Calculated properties

InHfS3Cl (Pmma) by r2SCAN+rVV10 => total magnetic moment per atom 0.00 Bohr magnetons per atom
rock-salt LaTe (Fm-3m) by DFT (r2SCAN) => phonon-limited resistivity at 300 K along the most conductive direction (r2SCAN) 29.60 μΩ·cm, r2SCAN electrical resistivity anisotropy ratio (max/min) 1, electrical resistivity due to phonon scattering at 77 K, calculated with Ziman's formula and the r2SCAN functional 6.51 μΩ·cm, r2SCAN relative temperature coefficient of the electron-phonon resistivity, d(ln ρ)/dT, at 300 K 0.34 % per K, Drude relaxation time at 300 K (r2SCAN) 6.8 fs, unscreened plasma frequency ωp from the r²SCAN functional 4.94 eV
NbN (P-62m, #189) by phonons alone in PBEsol, at 300 K => electron MFP at 300 K 22.9 nm
RbBF4 (F-43m, #216) by r2SCAN+rVV10 => V/N 15.9 Å³/atom [measured: RbBF4 (Pnma): volume 15.61 Å³/atom (diffraction)]
rock salt LuSe by r2SCAN+rVV10 => formation energy -1.80 eV atom⁻¹
Sc2ZrB4S (P-6m2, #187) by DFT (r2SCAN) => total magnetic moment per atom 0.00 Bohr magnetons per atom
MgAuScS3 (P3m1, #156) by DFT (r2SCAN) => total magnetic moment per atom 0.00 Bohr magnetons per atom
RuGaAl (P4/mmm, #123) by r2SCAN+rVV10, from the Fermi surface => average plasma frequency ωp 1.52 eV
BaPtGe (P213, #198) by DFT (r2SCAN) => width of the spectral range with hyperbolic behavior 0.00 eV, chroma C* 2, lightness L* 72, a* 0.00, yellowness (b*) -2, lowest of the three principal plasma energies 2.42 eV
GaPSe3 (R-3, #148) by HSE06+D3 => calculated direct band gap 2.53 eV, crystal density 4.50 g/cc, E_compound − E_competing phases 44 meV per atom
In2GaSbSe3 (P3m1) by r2SCAN+rVV10, averaged at 300 K => average hole effective mass 0.37 mₑ
CsBr2Cl (Pnma, #62) by r2SCAN+rVV10 => crystal density 3.85 g/cc, E_compound − E_competing phases -8 meV per atom, cohesive energy (E_coh) 2.49 eV atom⁻¹
Cs2TiMo3O12 (R3, #146) by BEEF-vdW => total magnetic moment per atom 0.00 Bohr magnetons per atom
LiBeB4N5 (Cmcm, #63) by G₀W₀@r2SCAN, before the exciton => calculated fundamental gap from G0W0 without electron–hole interaction 6.09 eV
PbSb2O6-type CaSb2O6 (P-31m) by a calculation of effective masses (r2SCAN on HSE06's structure, without spin-orbit coupling) => smallest principal effective mass of holes 2.58 mₑ, hole effective mass in the heaviest direction 8.31 mₑ, vertical energy spacing from the valence band edge to the next band below 0.49 eV, minimum energy separation to the next conduction band for states near the CBM 3.01 eV, closest approach in energy of the top valence band to the next lower band around the VBM 0.13 eV
WO2Br2 (Fmm2, #42) by optB86b-vdW => crystal density 5.55 g/cc, E_compound − E_competing phases -26 meV per atom
BaB3C3 (P-62m, #189) by DFT (r2SCAN) => crystal density 3.47 g/cc, E_compound − E_competing phases 181 meV per atom, cohesive energy (E_coh) 6.38 eV atom⁻¹, DOS at EF 0.29 per eV per atom
KGeIF2 (P21/m, #11) by hybrid DFT (HSE06) => calculated direct band gap 3.99 eV
TaOF3 (Cmcm) by r2SCAN+rVV10 => V/N 12.8 Å³/atom
PtCdSi (Pnma, #62) by r2SCAN, for the best-conducting or the mean polarisation => lowest plasmon resonance energy (max-conductivity or avg. polarization) 15.54 eV
LiCaCd (Cmcm, #63) by DFT (r2SCAN) => formation energy -0.26 eV atom⁻¹
β-YSF by an independent-particle absorption spectrum (r2SCAN, shifted to HSE06's gap) => birefringence at 589 nm 0.082, real refractive index (589 nm) 2.16, calculated absorption onset relative to the band gap 0.79 eV
CaCdO2 (R-3m, #166) by DFT (r2SCAN) => crystal density 5.75 g/cc, E_compound − E_competing phases 1 meV per atom, cohesive energy (E_coh) 4.46 eV atom⁻¹
KAlTe2 (C2/c) by r2SCAN+rVV10 => total magnetic moment per atom 0.00 Bohr magnetons per atom